Simulation summary

formula, symmetry, system, theory, remark, result, lab value
CoPS, P21/c, -, r²SCAN, -, volume per atom 13.4 A^3/atom, -
Ni2SSe, P-4m2, -, WC, -, volume per atom 16.9 A^3/atom, -
FeCo4Ga3, P4/mmm, -, SOGGA11, -, "near-Fermi-level density of states (DOS, window half-width ≈ 0.2 eV) 0.586 states/eV per atom; near-EF spin polarization 12.91 %; largest atomic spin magnetic moment 2.811 μ_B", -
RbCd2Zn2As3, P-4m2, -, HSE, doubtful: it includes the strain energy of another functional's geometry, formation energy -0.32 eV per atom, -
Bi3GaS3Te3, Pm, (001) in-plane biaxial strain of +1.2%, rev-vdW-DF2, -, median energy of optical transitions 2.482 eV; E_strained − E_unstrained 1.532 meV atom⁻¹; avg. in-plane stress (+ = tension) 0.710 GPa, -
diindium trisulfide (In2S3), R-3c, -0.75% strain applied along the [0001] axis, GGA-PBEsol, -, volume per atom 21.9 A^3/atom, unstrained In2S3 (R-3c): volume = 21.83 Å³/atom (diffraction)
CaCu2Se2, P-3m1, -, HSE, -, electron effective mass 0.16 m0, -
LaPtPb2Si, I4mm, -1.2% strain applied along the [110] axis, HSE12, -, calculated Eg 0.00 eV, -
niobium hemicarbide (Nb2C), Pnnm, -, r²SCAN, -, volume per atom 14.0 A^3/atom, -
VSb3S8, R-3m, -, HSE06+D3(BJ), -, calculated Eg 0.00 eV, -
InAlPAs, P3m1, "+3% uniaxial deformation along [1-100], cell otherwise fixed", MGGAC, -, calculated Eg 1.86 eV, -
In4Al3NAs6, R3m, "+4.5% biaxial strain in the (0001) plane, other dimensions held", PET-OMAD-S+D3(BJ) (machine-learned potential), -, E_strained − E_unstrained 42.34 meV atom⁻¹; avg. in-plane stress (+ = tension) 5.912 GPa, -
Ta5W4Mo, P4/mmm, -, EAM (force field), -, bulk modulus 237 GPa, -
Zr4Co4AlIn, C2/m, -, MACE-MPA-0 (machine-learned potential), -, GH 37.02 GPa; Young's modulus E in the Hill approximation 101.6 GPa; Poisson's ratio νH in the Hill approximation 0.372; aggregate compressional wave velocity VP 4.947 km s⁻¹; aggregate shear-wave velocity VS 2.236 km s⁻¹; ΘD (elastic) 294.0 K, -
orthorhombic SiS2, Ibam, -3% biaxial strain in the (010) plane, rev-vdW-DF2, -, volume per atom 23.4 A^3/atom, unstrained SiS2 (Ibam): volume = 24.96 Å³/atom (diffraction)
TaCo, Cmcm, -, MACE-MPA-0 (machine-learned potential), -, bulk modulus 230 GPa, -
iron tribromide (FeBr3), R-3, -, DFT-LDA, not the ground state; doubtful: the smearing may have much effect on the result, largest atomic spin magnetic moment 3.595 μ_B, "ordered moment = 4.9 μB (single crystal, for Fe, 4.8 K, single-crystal neutron diffraction)"
TiSnS2Se2, C2/m, (100) in-plane biaxial strain of -0.8%, HSE, -, "near-Fermi-level density of states (DOS, window half-width ≈ 0.2 eV) 0.104 states/eV per atom", -
SnCd4Se2Te3, R3m, -, PET-MAD-S 1.6 (machine-learned potential), -, volume per atom 26.7 A^3/atom, -
BiBr2I, C2/m, -, r²SCAN+D3(BJ), -, volume per atom 38.7 A^3/atom, -
Ga4B3N6Sb, R3m, -, PET-OMat-S (machine-learned potential), -, formation energy -0.16 eV per atom, -
CdZr2Mo, P4/mmm, -, HSE, doubtful, ⟨vF⟩ 4.618 10⁵ m/s, -
TiCu2Al, P4/mmm, -, EAM (force field), doubtful: it relaxed to a cell whose proportions differ from the given one's by over 8%, GH 28.34 GPa; Young's modulus E in the Hill approximation 75.59 GPa; elastic stiffness coefficient c11 138.9 GPa; elastic stiffness coefficient c12 49.57 GPa; elastic stiffness coefficient c13 73.36 GPa; elastic stiffness coefficient c33 69.99 GPa, -
MnGaSi, Pnma, -, r²SCAN+rVV10, -, volume per atom 12.0 A^3/atom, -